Calculated properties

Formula & Symmetry & System & Theory & Remark & Result & observed \\
\hline
Ga2BP3 & P3m1 & - & GGA-PBEsol & - & lowest optical phonon frequency at Γ (imaginary shown as negative) 74.08 cm^-1 & - \\
Hf2S3Se & C2/m & - & r2SCAN+D3(BJ) & - & lowest optical phonon frequency at Γ (imaginary shown as negative) 43.38 cm^-1 & - \\
CaPdF6 & Fm-3m & - & HSE & - & formation energy per atom -2.40 eV atom⁻¹ & - \\
Sn2S3 & P-3m1 & at the lattice parameters of Sn2Se3 & r2SCAN+rVV10 & - & density of electronic states g(E) within roughly 0.2 eV on either side of the Fermi level 0.207 states/eV per atom & - \\
Rb2S & P42/mnm & - & HSE & - & calculated band-gap energy 2.09 eV & - \\
CuO & F-43m & uniaxially strained by +2.4% along [110], zero transverse strain & LDA & without LO-TO splitting & highest Γ-point phonon frequency 365 cm^-1 & unstrained CuO (monoclinic tenorite, C2/c): highest zone-centre phonon 633.5 cm⁻¹ (powder, in situ Raman) \\
PbMg2ZnSe4 & Pm & - & B1WC & - & calculated band-gap energy 1.66 eV & - \\
YTi2TaO8 & I-4m2 & - & HSE & - & calculated direct band gap 4.316 eV & - \\
LaEuPo2 & P4/mmm & [001]–[100] shear strain: +0.75% & TM & - & density of electronic states g(E) within roughly 0.2 eV on either side of the Fermi level 0.512 states/eV per atom; Fermi velocity averaged over the Fermi surface 5.353 10⁵ m/s; spin polarization near the Fermi level 21.41 %; maximum atom-resolved spin moment 6.526 μ_B; elastic strain energy 0.071 meV atom⁻¹; tangential stress 0.074 GPa & - \\
Ga3B2P5 & R3m & - & HSE & - & calculated direct band gap 1.508 eV & - \\
TaHfW4Mo2 & P-4m2 & - & HSE & doubtful: it includes the strain energy of another functional's geometry & formation energy per atom -0.02 eV atom⁻¹ & - \\
MoPt3 & P63/mmc & - & r2SCAN+rVV10 & - & formation energy per atom -0.25 eV atom⁻¹ & - \\
perovskite KTaO3 & - & -2% [111] uniaxial strain & GGA-PBEsol & - & calculated band-gap energy 2.08 eV & unstrained KTaO3 (Pm-3m): band gap 3.6 eV (powder, diffuse reflectance absorption spectroscopy) \\
Ti2PtPdGa2 & P-6m2 & at 12 GPa & PET-MAD-S 1.6 (machine-learned potential) & - & lowest optical phonon frequency at Γ (imaginary shown as negative) 74.37 cm^-1 & - \\
Pb2Sn2Se3Te & Cm & - & r2SCAN+rVV10 & doubtful: the gap is so narrow that the bands may be inverted & electron effective mass m* 0.30 mₑ & - \\
Ag2HgGeS4 & I-4 & - & GGA-PBEsol & - & volume per atom 22.5 Å3/atom & - \\